Sr₃Bi₂Se₆ [R3̄m, No. 166], -2.4% uniaxial strain along [1-100]
functional: r2SCAN+D3(BJ)
volume: 29.5 Å^3/atom

HfV₂TiN₂ [Pm, No. 6]
functional: r2SCAN
remark: doubtful: the cell's symmetry or starting geometry may have kept it from a lower structure
ρ: 8.121 g/cm3
nearest-neighbor distance averaged over all atoms: 2.022 angstrom
lattice parameter along the a axis: 4.865 angstrom
unit-cell parameter b: 3.031 angstrom
c-axis lattice parameter: 4.943 angstrom
β (conventional cell): 92.21 °

Hf₈W [I4/mmm, No. 139]
functional: r2SCAN
lowest optical-branch frequency at the BZ center (negative for an imaginary mode): -56.36 cm^-1

CaZnSi [P63/mmc], -1.5% biaxial strain in the (0001) plane
functional: r2SCAN
lattice parameter along the a axis: 4.134 angstrom
c-axis lattice parameter: 8.402 angstrom
ρ: 3.566 g/cm3
nearest-neighbor distance averaged over all atoms: 2.651 angstrom
d_min(Zn–first shell): 2.387 angstrom
longest Zn–X distance (X = first-shell neighbor): 2.387 angstrom

VRu₇ [Fm3̄m, No. 225]
functional: HSE06
remark: doubtful
DOS within ~0.2 eV of E_F: 0.688 states/eV per atom

Rb2TiWN4 [I-4]
functional: r2SCAN+SOC
volume: 18.6 Å^3/atom

TiFeB₂ [P2₁/c, No. 14]
functional: PET-OMat-S (machine-learned potential)
formation enthalpy: -0.59 eV per atom

A15 Nb₃Au
functional: HSEsol
bulk modulus K: 207 GPa

Ru [Pm-3n]
functional: r2SCAN
volume: 13.9 Å^3/atom
measured: Ru (P63/mmc): volume = 13.57 Å³/atom (diffraction)

ScAl₆BAs₈ [P3m1, No. 156]
functional: r2SCAN
volume: 22.4 Å^3/atom

ZrPt₂Ni [I4/mmm, No. 139]
functional: HISS
lowest optical-branch frequency at the BZ center (negative for an imaginary mode): 111.9 cm^-1

ZrCo₃B₂ [P6/mmm, No. 191]
functional: r2SCAN
DOS within ~0.2 eV of E_F: 0.493 states/eV per atom

Nb₅Pd₂ [I4/mmm, No. 139]
functional: MACE-MPA-0 (machine-learned potential)
formation enthalpy: -0.21 eV per atom

RbRaF6 [P3]
functional: HISS
remark: doubtful: the cells may differ in a second way, such as a distortion that only some of them made, so their differences needn't come from the stated change
DOS within ~0.4 eV of E_F: 0.346 states/eV per atom

Cu₂Te₃ [R3̄m, No. 166]
functional: r2SCAN+D3(BJ)
lattice parameter along the a axis: 3.918 angstrom
c-axis lattice parameter: 24.74 angstrom
ρ: 7.724 g/cm3
nearest-neighbor distance averaged over all atoms: 2.651 angstrom

SnMo₃Se₂Te₆ [P3m1, No. 156]
functional: r2SCAN+rVV10
computed band gap: 0.00 eV

VPtSe3Te [C2/m]
functional: LDA
remark: doubtful: it includes the strain energy of another functional's geometry
formation enthalpy: -0.37 eV per atom

C₃Cl₃BrN₂S₃ [P2₁/m, No. 11]
functional: r2SCAN+D3(BJ)
formation enthalpy: 0.12 eV per atom

Ta5W2 [C2/m], -0.5% biaxial strain in the (001) plane
functional: PET-OMat-S (machine-learned potential)
volume: 17.5 Å^3/atom

C20H16Br2 [P-1]
functional: HSE06+D3
lattice parameter along the a axis: 4.423 angstrom
unit-cell parameter b: 7.515 angstrom
c-axis lattice parameter: 12.50 angstrom
ρ: 1.707 g/cm3
nearest-neighbor distance averaged over all atoms: 1.180 angstrom
d_min(H–first shell): 1.082 angstrom

Bi4SSeTe4 [R3m]
functional: HSE06
computed band gap: 0.49 eV

CdHg3S4 [R3m], +2.4% uniaxial strain along [11-20]
functional: r2SCAN
lattice parameter along the a axis: 4.176 angstrom
c-axis lattice parameter: 40.77 angstrom
ρ: 6.694 g/cm3
nearest-neighbor distance averaged over all atoms: 2.567 angstrom
d_min(S–first shell): 2.554 angstrom
longest S–X distance (X = first-shell neighbor): 2.579 angstrom

Ti₄N₃SO [Cm, No. 8], +0.8% biaxial strain in the (001) plane
functional: PBEsol
DOS within ~0.2 eV of E_F: 0.406 states/eV per atom
elastic strain energy: 1.786 meV atom⁻¹
direction-averaged in-plane stress σ_ip (positive for tension): 3.256 GPa

AgPd₂Zn [Fm3̄m, No. 225]
functional: rMS-RPBEl
volume: 15.1 Å^3/atom